DFT results

According to r2SCAN+U, K<sub>2</sub>MnV<sub>2</sub>O<sub>7</sub> (#113) has a calculated E<sub>gap</sub> of 2.45 eV.
According to r²SCAN, La<sub>2</sub>Rh<sub>2</sub>Sn (#15) has a calculated E<sub>gap</sub> of 0.00 eV.
According to r2SCAN+rVV10, CsMgCl<sub>3</sub> (#194) has a calculated E<sub>gap</sub> of 6.15 eV. In the lab, it shows a band gap of 8.5 eV.
At the HSE level, Ag<sub>2</sub>HgTeBr<sub>2</sub> (#36) shows a calculated E<sub>gap</sub> of 1.84 eV.
At the HSE level, rhombohedral lithium nitrate (LiNO3) (R-3c) shows a calculated E<sub>gap</sub> of 5.19 eV.
According to DD-RSH-CAM with spin-orbit coupling, Ba3Sr2Cl10 (R-3m) has a calculated E<sub>gap</sub> of 8.59 eV.
At the DD-r2SCANH level, C<sub>2</sub>S<sub>7</sub>Cl<sub>6</sub> (#2) shows a calculated E<sub>gap</sub> of 5.17 eV.
At the HSE level, LiMgH<sub>3</sub> (#161) shows a calculated E<sub>gap</sub> of 5.14 eV.
At the r2SCAN+rVV10 level, BiSb<sub>3</sub>S<sub>6</sub> (#11) shows a calculated E<sub>gap</sub> of 0.98 eV.
At the HSE level, Ba4Fe4O11 (Amm2) shows a calculated E<sub>gap</sub> of 2.01 eV.
At the r²SCAN level, tetragonal Al8 Fe4 Tb1 (I4/mmm) (remark: 4f levels left out) shows a calculated E<sub>gap</sub> of 0.00 eV.
According to r2SCAN+rVV10, Rb2LiSb (Cmcm) has a calculated E<sub>gap</sub> of 1.22 eV.
At the HSE level, CuAlSeS (#24) shows a calculated E<sub>gap</sub> of 2.63 eV.
According to HSE, La<sub>3</sub>BeCrS<sub>7</sub> (#173) has a calculated E<sub>gap</sub> of 2.16 eV.
According to HSE, Ba<sub>2</sub>MgH<sub>6</sub> (#164) has a calculated E<sub>gap</sub> of 3.89 eV.
According to HSE, Zn<sub>4</sub>MnTe<sub>4</sub>Se (#82) has a calculated E<sub>gap</sub> of 2.05 eV.
At the HSE level, LaPS (Pnma) shows a calculated E<sub>gap</sub> of 0.76 eV.
According to DD-r2SCANH with spin-orbit coupling, Sr<sub>2</sub>GaSbS<sub>5</sub> (#62) has a calculated E<sub>gap</sub> of 3.14 eV.
At the HSE level, CsBrF<sub>6</sub> (#148) shows a calculated E<sub>gap</sub> of 5.26 eV.
According to HSE, Ca<sub>8</sub>As<sub>5</sub>Br (#82) has a calculated E<sub>gap</sub> of 2.12 eV.
According to HSE, cubic BaZrO<sub>3</sub> has a calculated E<sub>gap</sub> of 4.71 eV. When it is measured, the band gap is 5.3 eV (cubic perovskite).
At the HSE level, Na<sub>6</sub>Be<sub>8</sub>O<sub>11</sub> (#2) shows a calculated E<sub>gap</sub> of 5.35 eV.
At the DD-RSH-CAM with spin-orbit coupling level, LaAgZnAs<sub>2</sub> (#11) shows a calculated E<sub>gap</sub> of 0.50 eV.
According to G0W0 with spin-orbit coupling, BaZr(BO3)2 (R-3c) has a calculated E<sub>gap</sub> of 7.27 eV.